formula	symmetry	case	method	remark	result	expt.
amorphous In-Ga-Zn-O (In:Ga:Zn = 1:3:2)	-	O atom (bonded to 2 Ga and 1 Zn at 1.80 to 1.96 Å), non-defective cell, melt-quench realization 5	DFT (r2SCAN)	such values missed their lab check; a learned potential made the glass	electric quadrupole coupling constant C_Q of the O-17 nucleus 5.46 MHz; η_Q 0.47	-
gaseous HfPhCl3	-	-	PBE0-D3(BJ)	-	Hf-C bond length (central atom to ligand) 2.160 Å; Hf-Cl bond length (central atom to ligand) 2.315 Å; q_IAO of the central Hf 1.28 e; QTAIM atomic charge q(Hf) at the central atom 2.38 e	-
amorphous In-Zn oxide (In:Zn = 1:3)	-	O atom (bonded to 2 In and 2 Zn; 3.01 Å from the defect) at an O vacancy holding one H (charge +1; as H on metal; the missing O was bonded to 2 In and 2 Zn; nearest metals Zn at 1.8 Å, In at 2.2 Å, In at 2.4 Å, Zn at 2.6 Å and Zn at 3.0 Å)	LAK on r2SCAN geometries	such values missed their lab check; a learned potential made the glass; the sign means little, as η is near 1	electric quadrupole coupling constant C_Q of the O-17 nucleus -1.41 MHz	-
gaseous triplet CuH2Cl	-	-	ωB97X-D3(BJ)	a species has a lower, rearranged form; a species is a high-lying triplet, not what would really form	molecular dipole moment 2.76 D	-
bond cleavage in adsorbed C2H5 yielding CH3CH* + H* on the Mo/Si termination of tetragonal MoSi2(110)	-	-	RPBE//rev-vdW-DF2	-	activation energy from the adsorbed reactant 0.60 eV	-
the reaction Ta(N(CH3)2)4N* + H* → Ta(N(CH3)2)3N* + HN(CH3)2* on N-terminated ε-TaN(10-11)	-	-	harmonic transition-state theory on rev-vdW-DF2	this method missed its lab check on barriers	log10 of the site-normalized forward rate constant in s⁻¹ at unit coverages, 200 °C -10.4; log10 of the site-normalized forward rate constant in s⁻¹ at unit coverages, 300 °C -6.3; log10 of the site-normalized forward rate constant in s⁻¹ at unit coverages, 400 °C -3.3; log10(k_rev/s⁻¹) at 300 °C, per site at unit coverages -16.1	-
dissociative electron attachment to gas-phase NS yielding S⁻ and N	-	-	PBE0-D3(BJ)//ωB97X-D3(BJ)	not checked against measurements	thermodynamic threshold (T = 0 K) 2.74 eV	-
amorphous Al2O3 with 7.2 OH per nm²	-	reaction [C4H4N]* + MoCl5 → Cl* + [C4H4N]MoCl4 at a full inhibitor layer of pyrrole (bound by pyrrole + OH* → C4H4N* + H2O; 2.7 per nm²), less one molecule per cell,, 1.11 nm² cell, gas at 10 Pa	transition-state theory on HSE06-D3(BJ)//r2SCAN+rVV10	not checked against measurements; from a constrained structure, not a true saddle; in the adsorbed product the ligand only bridges to the surface; one patch of a glass that a learned potential made; the slab has a lower form; with estimated vibrations	log10(k_−1/s⁻¹) for the reverse step at 400 °C 11.3	-
molybdenum–cesium neutral-atom pair in isolation	-	lowest state found, referenced to the free atoms	scalar-relativistic MP2	not checked against measurements	interaction energy ΔE_int at 1.4 Å 56.32 eV; interaction energy ΔE_int at 1.5 Å 37.72 eV; interaction energy ΔE_int at 1.6 Å 25.20 eV; interaction energy ΔE_int at 1.8 Å 10.97 eV; interaction energy ΔE_int at 2.2 Å 2.562 eV	-
thermal ALD of Ir on Ir(111) from Ir(CH2CHCHCH2)Cp, then chd	-	doses: 10 Pa for 2 s then 100 Pa for 10 s, with 5 s purges, chd: 1,3-cyclohexadiene	a mean-field microkinetic model on rev-vdW-DF2 (worse than guessing on published processes)	this model missed its lab check; the model has no sink for the precursor's carbon, so any that stays limits growth; no growth of Ir; that may be false, as this functional puts deposition too far uphill	net Ir loading per cycle at T = 100 °C 0.014 atoms/nm²	-
tantalum disilicide	P6_222	vacancy-mediated migration of Co, at a Si lattice site with a paired Si vacancy, rich limits bounded by the pure elements or by spontaneously forming vacancies, no competing compounds included	RPBE on r2SCAN geometries	the same calculation in r2SCAN missed its lab check; diffusion in real samples may be far faster	E_a for diffusion, equilibrium c_v, Ta-rich 2.02 eV; E_a for diffusion, equilibrium c_v, Si-rich 2.69 eV	-
β-palladous chloride	-	-	rev-vdW-DF2	has imaginary modes	atomic volume 23.5 Å^3/atom	PdCl2 (Pnnm): volume 23.33 Å³/atom (diffraction)
a-SiO2 (4.1 OH/nm²)	-	reaction O-H* + GeH4 → O-GeH3* + H2, 1.45 nm² supercell	optB88-vdW//r2SCAN+rVV10	not checked against measurements; one patch of a glass that a learned potential made; the slab has a lower form	reaction energy to the adsorbed products, relative to the separated reactants -0.40 eV; ΔE_rxn (separated reactants → separated products) -0.32 eV; product desorption energy 0.08 eV	-
elementary step SiF3CH3* + * → SiF2CH3* + F* on CoSi2(111) with Si termination	-	-	r2SCAN+rVV10//rev-vdW-DF2	not checked against measurements	energy of reaction with all species adsorbed separately -0.28 eV	-
[Fe(H2O)6]³⁺(aq) + CN⁻(aq) ⇌ [Fe(CN)(H2O)5]²⁺(aq) + H2O	-	ligand, in any protonation state: cyanide	ωB97M-V/SMD//B3LYP-D4 with no outer waters	this method missed its lab check; the method's mean absolute error on like measurements is 8.1 log units	log10 of the association constant at 25 °C 12.5; Δ_rG° at 25 °C -71.4 kJ mol⁻¹	-
rhodium monosilicide	Pnma	freestanding NW (wire axis ∥ [010], D = 0.47 nm), wire stoichiometry Rh2Si2, 4 atoms in the 1D unit cell	DFT (r2SCAN)	-	N_broken/N_bulk for bonds no longer than 2.89 Å in the ideal cut 50 %; fraction of undercoordinated atoms in the ideal bulk-cut structure 100 %	-
ligand-exchange channel of the gas-phase InF3 + SiH3N(CH3)2 reaction leading to In(N(CH3)2)F2 + SiH3F	-	-	PBE0-D3(BJ) on a saddle from the learned potential OrbMol-v2	not checked against measurements; DFT didn't confirm this saddle	singlet transition-state energy without ZPE relative to the free reactants -93.9 kJ mol⁻¹	-
gas-phase dissociative electron attachment e⁻ + AlMe(OH) → AlMe + OH⁻	-	-	ωB97M-V//ωB97X-D3(BJ)	not checked against measurements	thermodynamic threshold (T = 0 K) 2.12 eV	-
Al3Lu	Pm-3m	Lu on Al's site paired with one Al vacancy	DFT (PBEsol)	the same calculation in r2SCAN missed its lab check on diffusion in compounds	diffusion barrier 1.17 eV; activation enthalpy of diffusion, ΔH_f + ΔH_m, at stoichiometry and 300 °C 4.40 eV	-
a single Mo adatom on Ru(0001)	-	-	DFT (PBEsol)	the same calculation in r2SCAN+rVV10 missed its lab check on metal adatoms	adsorption energy relative to the free atom (negative = bound) -6.111 eV	-
single Hf atom on freestanding graphene with a divacancy reconstructed into three pentagons and three heptagons	-	-	HSE06+rVV10 on r2SCAN+rVV10 geometries	the same calculation in r2SCAN+rVV10 missed its lab check	binding energy at the most stable site, relative to the free atom (positive = bound) 4.25 eV; transition-state energy for penetration relative to the free atom -0.42 eV; energy of the lowest-energy site referenced to the adatom on the pristine sheet -2.63 eV; energy at the top of the pass-through path measured from the adatom state on the pristine monolayer 1.21 eV	-
the gas-phase oxidative addition RhCl(PF3)2 + HCl → RhHCl2(PF3)2	-	-	ωB97M-V//ωB97X-D3(BJ)	this method missed its lab check on activation energies	298 K activation enthalpy for the singlet channel measured from the separated-reactant asymptote -9.9 kJ mol⁻¹	-
WF5_ads + AlH3F_ads → WHF5_ads + AlH2F_ads over W(110)	-	-	rev-vdW-DF2	this method missed its lab check; only an estimate, as no saddle converged; further bonds break past the saddle	transition-state energy relative to the separately adsorbed reactants 0.97 eV	-
otherwise adsorbate-free Si(001)-(2×1)	-	reaction Br* + H* → HBr(g) (recombinative desorption) at facing atoms of two dimer rows (Ge-Br and Ge-H), 2.36 nm² surface cell	r2SCAN+rVV10	a bare dimer is flat rather than buckled in some state; a state with two lone dangling bonds may have a lower, spin-polarized form	ZPE correction to the reaction energy, with separated products as the final state -0.08 eV	-